ordered Hf1.5Ti0.5CN in P4/mmm | r2SCAN | resistivity at 300 K: 20 μΩ cm
Mo1 S4 V1 in P2/m | HSE06+D3(BJ) | calculated band gap: 0.0 eV
Cd1 N1 Zr3 in Pmmm | HSE06 | density of states within about 0.2 eV of the Fermi level: 0.410 states/eV per atom
Cu2 Fe1 Pd1 in P4mm, uniaxial strain ∥ [100]: +2%, transverse dimensions constant | LDA | density of states within about 0.2 eV of the Fermi level: 0.669 states/eV per atom | mean Fermi velocity: 3.871 10⁵ m/s | spin polarisation near the Fermi level: -47.43 % | largest spin moment on one atom: 2.697 μB
Ga1 V1 in Cmcm, -1.5% biaxial strain parallel to (001) | PBEsol (remark: without LO-TO splitting) | highest zone-center phonon frequency: 328 cm⁻¹
Ba1 Br6 Cs2 Mn1 in P-3m1 | MGGAC | net magnetic moment: 0.5 μB per atom
Ta4Pd5Pt in Cmmm | LDA (remark: doubtful: it includes the strain energy of another functional's geometry) | energy of mixing from Ta2Pd3 and Ta2Pt3 in the I4/mmm structure: -25.00 meV/atom
In1 Sn1 in P4/mmm, +1% [100] uniaxial strain | optPBE-vdW (remark: doubtful: the k-mesh, or the interpolation on it, may be too coarse; without LO-TO splitting) | highest zone-center phonon frequency: 82 cm⁻¹
Ag1 Au1 Se2 Sr2 Te4 Y2 in Amm2 | HSE06 | highest zone-centre vibration of the computed cell: 172.9 cm⁻¹ | energy of mixing from SrYAuSeTe2 and SrYAgSeTe2 in the Cmcm structure: -0.471 meV/atom
C1 N2 Ti1 V2 in P3m1 | PET-OMat-S (machine-learned potential) | volume: 9 Å³ per atom
B33 HfPt in Cmcm | PBEsol | density: 17.04 g/cm³ | mean distance to the nearest neighbour: 2.716 Å | lattice constant a: 3.345 Å | lattice constant b: 10.23 Å | lattice constant c: 4.258 Å | mean distance from the Pt site to its 9 nearest neighbours: 2.808 Å
Au4 Ti1 in I4/m, -0.75% [100] uniaxial strain | r2SCAN (remark: without LO-TO splitting) | highest zone-center phonon frequency: 202 cm⁻¹
vanadium disilicide in Fddd, in the unit cell of TiSi2 | HSE06 | calculated band gap: 0.0 eV [lab value: unstrained VSi2 (P6222): band gap 0 eV (a metal, no gap)]
Hf2TiSe3S3 in P1 | r2SCAN+rVV10 (remark: doubtful: it includes the strain energy of another functional's geometry) | energy of mixing from Hf2TiSe6 and Hf2TiS6 in the R-3 structure: 1.598 meV/atom
stannite copper zinc germanium selenide | PET-OMat-S (machine-learned potential) | volume: 23 Å³ per atom [lab value: volume 21.73 Å³/atom (diffraction)]
BaLaCuS2Se in Cmcm | r2SCAN+D4 | hole mass (harmonic mean over directions): 0.785 m_e
Co4Ti3Fe in Im-3m | HSE06 | calculated band gap: 0.0 eV
ordered Cd0.5Hg0.5S in P-4m2 | optB88-vdW | volume: 26 Å³ per atom
Sc2In2GaN5 in R-3m | GW (G0W0@r2SCAN) | calculated band gap: 2.6 eV
Li2 O4 Pb1 Zn1 in I-42m | PBEsol | formation energy: -1.5 eV per atom
Co2 Pt1 Ti1 in P4/mmm, -0.75% biaxial strain parallel to (001) | PBEsol+DMFT | calculated band gap: 0.0 eV
Co1 Ga2 Ta1 in F222 | optB88-vdW (remark: doubtful: it includes the strain energy of another functional's geometry) | energy of mixing from TaCo3 and TaGa3 in the I4/mmm structure: 86.61 meV/atom
Co3 Cu1 Ni2 in P4/mmm | MACE-MPA-0 (machine-learned potential) | elastic constant C44: 131.4 GPa | Poisson's ratio (Hill average): 0.294 | longitudinal speed of sound in a polycrystal: 6.136 km/s | transverse speed of sound in a polycrystal: 3.312 km/s | elastic Debye temperature: 493.2 K
Br1 Fr1 I1 Tl1 in P2/m | HSE06 | energy of mixing from FrTlBr2 and FrTlI2 in the R-3m structure: 13.48 meV/atom
Al6 B1 Ga1 N8 in F-43m | r2SCAN (remark: without LO-TO splitting) | highest zone-center phonon frequency: 796 cm⁻¹
ordered Zr0.5Ti0.5S2 in P2/m | LDA (remark: doubtful: the gap is so narrow that the bands may be crossed or inverted) | calculated smallest direct gap: 0.343 eV
B3 Ni2 Pt1 in C2/m | r2SCAN | mean distance from Pt to its 4 nearest neighbours: 2.138 Å | mean distance from Ni to its 4 nearest neighbours: 2.006 Å
Ni2 Ti1 in Cmcm, -1% [010] uniaxial strain | MEAM (force field) (remark: doubtful: it relaxed to a cell whose proportions differ from the given one's by over 8%) | energy relative to the unstrained cell: 0.614 meV/atom | uniaxial stress, positive in tension: -1.538 GPa
CdP2 in Pna21 | r2SCAN | elastic Debye temperature: 315.6 K
Mg5ZnS2Te4 in Cm | r2SCAN+rVV10 | volume: 29 Å³ per atom
H1 K1 Te1 in P21/m | MACE-MPA-0 (machine-learned potential) | formation energy: -0.6 eV per atom
YMgLa2 in Fm-3m, on the lattice of CaMgLa2 | HSE06 | calculated band gap: 0.0 eV